{"formula": "ordered NaInSi0.5Ge1.5O6", "sg": "#1", "xc": "DFT (PBEsol)", "static k value": 9}
{"formula": "ordered Cd0.8Zn0.2S0.2Te0.8", "sg": "#160", "xc": "DFT (r2SCAN)", "remark": "without LO-TO splitting", "ω_max(Γ) [1/cm]": 270}
{"formula": "CsMgSbBr6", "sg": "P312", "xc": "DFT (PBEsol)", "remark": "doubtful", "hole effective mass (harmonic mean over directions) [mₑ]": 8.229}
{"formula": "Y2AgGa", "sg": "P4/mmm", "xc": "MACE-MPA-0 (machine-learned potential)", "lowest optical phonon frequency at Γ (imaginary shown as negative) [1/cm]": 87.17}
{"formula": "antiperovskite La3InO", "sg": "#221", "xc": "DFT-LDA", "lowest optical phonon frequency at Γ (imaginary shown as negative) [1/cm]": 90.23}
{"formula": "Al2Ga4PAs5", "sg": "#25", "xc": "DFT (PBEsol)", "electron band mass [mₑ]": 0.07}
{"formula": "Hf2ZrSnSe8", "sg": "#156", "case": "shear strain of +2.4% between the [11-20] and [0001] directions", "xc": "rVV10", "lowest optical phonon frequency at Γ (imaginary shown as negative) [1/cm]": 13.44}
{"formula": "Sc2CS", "sg": "#194", "xc": "DFT-LDA", "mean density of states in a window of roughly ±0.2 eV centred on EF [states/eV per atom]": 0.087}
{"formula": "Pd4Zn2AgSn", "sg": "#123", "xc": "DFT (PBEsol)", "lowest optical phonon frequency at Γ (imaginary shown as negative) [1/cm]": -29.93}
{"formula": "SrCa", "sg": "R-3m", "xc": "DFT (PBEsol)", "mean density of states in a window of roughly ±0.2 eV centred on EF [states/eV per atom]": 1.317, "Fermi velocity averaged over the Fermi surface [10⁵ m/s]": 2.762, "ħω_p (directional average) [eV]": 2.349, "bare in-plane plasma frequency ωp,ab [eV]": 2.358, "ωp ∥ c [eV]": 2.331, "direction-averaged resistivity scaling figure of merit (ρ0λ) [10⁻¹⁶ Ω m²]": 19.92}
{"formula": "hexagonal Fe3Sn", "xc": "DFT-LDA", "magnetic moment [μ_B/atom]": 1.5, "experimental value": "saturation moment per atom = 1.7 μB (single crystal, 2 K, SQUID magnetometry)"}
{"formula": "InNbO4", "sg": "#216", "xc": "MACE-MPA-0 (machine-learned potential)", "V/N [A^3/atom]": 31, "experimental value": "InNbO4 (P2/c): volume = 11.96 Å³/atom (diffraction)"}
{"formula": "AlNiCu2", "sg": "Pmm2", "xc": "DFT (PBEsol)", "ρ(300 K) [μΩ-cm]": 6}
{"formula": "gamma′-TaCo3", "case": "-0.75% equibiaxial strain in (001)", "xc": "DFT (r2SCAN)", "V/N [A^3/atom]": 12, "experimental value": "unstrained TaCo3 (Pm-3m): volume = 12.36 Å³/atom (diffraction)"}
{"formula": "CaBeSe2", "sg": "#122", "xc": "DFT (r2SCAN)", "hole effective mass (harmonic mean over directions) [mₑ]": 0.480}
{"formula": "MgS", "sg": "F-43m", "xc": "hybrid DFT (HSE06)", "remark": "without LO-TO splitting", "ω_max(Γ) [1/cm]": 335, "experimental value": "MgS (Fm-3m): highest zone-centre phonon = 240 cm⁻¹ (infrared spectroscopy)"}
{"formula": "V2MoSi2", "sg": "#127", "xc": "rMS-RPBEl", "V/N [A^3/atom]": 13}
{"formula": "TiGeO4", "sg": "#119", "case": "-1% equibiaxial strain in (001)", "xc": "SCAN+rVV10", "V/N [A^3/atom]": 11}
{"formula": "Ca2Li3Ga", "sg": "#8", "xc": "r2SCAN+SOC", "mean density of states in a window of roughly ±0.2 eV centred on EF [states/eV per atom]": 0.540}
{"formula": "In5Sb3Te3", "sg": "#25", "xc": "DFT (r2SCAN)", "remark": "doubtful: the gap is so narrow that the bands may be inverted", "hole effective mass (harmonic mean over directions) [mₑ]": 0.369}
{"formula": "ordered Mg0.8Cd0.2S", "sg": "#119", "xc": "DFT (r2SCAN)", "VRH shear modulus G [GPa]": 20.35, "polycrystalline Young's modulus (Hill) [GPa]": 54.95, "C11 [GPa]": 95.54, "C12 [GPa]": 34.61, "C13 [GPa]": 53.69}
{"formula": "Nb2PtSi2", "sg": "Immm", "xc": "DFT-LDA", "V/N [A^3/atom]": 15}
{"formula": "Lu4O4H3F", "sg": "Pm", "xc": "DFT (PBEsol)", "V/N [A^3/atom]": 12}
{"formula": "Zr2Sn", "sg": "#139", "xc": "DFT (r2SCAN)", "mean density of states in a window of roughly ±0.2 eV centred on EF [states/eV per atom]": 0.536, "Fermi velocity averaged over the Fermi surface [10⁵ m/s]": 2.959, "VRH shear modulus G [GPa]": 53.06, "polycrystalline Young's modulus (Hill) [GPa]": 137.1, "C11 [GPa]": 151.3, "C12 [GPa]": 110.5}